Computed values

CuAlAsBr (I212121), +1.6% biaxial strain in the (001) plane / MS2 / computed VBM–CBM gap: 1.36 eV
H2SeO4 (P212121), +1% uniaxial strain along [010] / HSE06@PBE / computed min. direct gap: 5.724 eV
Mg₂Zn₂S₃Se (No. 156) / BLYP / computed VBM–CBM gap: 1.61 eV
rutile-type NiF₂, +0.8% biaxial strain in the (001) plane / DFT (PBE) / total magnetic moment per atom: 0.00 μB per atom
CuGaS₂ (No. 40) / WC / energy per atom referenced to the I-42d atomic arrangement: 45.99 meV/atom
Ge₁₁C (No. 156) / DFT (PBE) / bulk modulus B: 66 GPa
Ta₂WMoSe₈ (No. 156) / PBE+D3(BJ) / mean density of states in a window of roughly ±0.4 eV centred on EF: 0.354 states/eV per atom
SrMg₂P₂ (No. 164) / DFT (PBE) / volume: 23.4 Å³ per atom
VAg₃ (No. 221), +0.5% uniaxial strain along [111] / MACE-MPA-0 (machine-learned potential) / volume: 17.7 Å³ per atom
Ti₃CN₂ (No. 71), +1.2% biaxial strain in the (010) plane / r2SCAN meta-GGA / longest C bond length in the first coordination shell: 2.139 Å / (010) out-of-plane strain: -0.490 %
GaAlNP (P3m1), -1% biaxial strain in the (0001) plane / PET-OMat-S+D3(BJ) (machine-learned potential) / elastic strain energy: 1.927 meV/atom / average in-plane stress (tensile positive): -2.091 GPa
BaSrZr₂O₆ (No. 38) / LAK (remark: doubtful: it includes the strain energy of another functional's geometry) / enthalpy of formation: -3.64 eV atom⁻¹
layered Li₂MnO₃, -3% biaxial strain in the (001) plane / MACE-MPA-0 (machine-learned potential) / volume: 8.3 Å³ per atom; vs experiment: unstrained Li2MnO3 (C2/m): volume = 8.24 Å³/atom (diffraction)
BaPbZr₂O₆ (No. 38), -2% biaxial strain in the (100) plane / DFT (PBEsol) / a-axis length: 8.417 Å / unit-cell parameter b: 5.764 Å / c-axis length: 5.833 Å / density: 7.311 g cm⁻³ / ⟨dNN⟩: 2.151 Å / shortest O–neighbor distance in the first coordination shell: 2.015 Å
AlTaO₄ (No. 65), +1% biaxial strain in the (100) plane / PET-OMAD-S (machine-learned potential) / volume: 10.5 Å³ per atom; vs experiment: unstrained AlTaO4 (C2/m): volume = 11.73 Å³/atom (diffraction)
TaNb₃VN₅ (No. 8), -2.4% biaxial strain in the (001) plane / DFT (PBE) / mean density of states in a window of roughly ±0.2 eV centred on EF: 0.135 states/eV per atom
In₂PCl (No. 187) / HSE06 hybrid DFT / computed min. direct gap: 1.208 eV
CdZnTe₂ (No. 160), +1.2% shear strain between [1-100] and [0001] / bond-order (force field) / elastic strain energy: 0.290 meV/atom / τ: 0.252 GPa
Mn₂PAs (No. 31), +3% biaxial strain in the (001) plane, other dimensions held / DFT (PBEsol) (remark: doubtful) / elastic strain energy: 24.35 meV/atom
Hf₂SnSiO₈ (No. 2), +1% biaxial strain in the (010) plane / DFT (PBEsol) / volume: 11.2 Å³ per atom
MgCd₄Zn₃O₈ (No. 6), +2.4% uniaxial strain along [001], other dimensions held / r2SCAN meta-GGA / electron band mass: 0.14 m_e
TaVO₅ (No. 11), +1.2% biaxial strain in the (001) plane / DFT (PBEsol) / volume: 13.1 Å³ per atom; vs experiment: unstrained TaVO5 (Pnma): volume = 16.19 Å³/atom (diffraction)
GaAlO₃ (No. 160) / rSCAN / directionally averaged hole effective mass (harmonic mean): 0.876 m_e
Hg₂ZnTe₃ (No. 5), +2% biaxial strain in the (100) plane / PET-OMat-S (machine-learned potential) / elastic strain energy: 1.636 meV/atom / average in-plane stress (tensile positive): 0.398 GPa